- Na3SbO4 (P2/c): r2SCAN+rVV10 cell volume per atom 12.0 Å³ per atom [measured: volume 12.21 Å³/atom (diffraction)]
- (NS₂F₂)(BF₄) (Imm2): r2SCAN+D4 cell volume per atom 17.8 Å³ per atom
- CuO (P4₂/m): r2SCAN cell volume per atom 10.0 Å³ per atom [measured: CuO (C2/c): volume 9.85 Å³/atom (diffraction)]
- MnIrAs (Pnma): r2SCAN cell volume per atom 15.4 Å³ per atom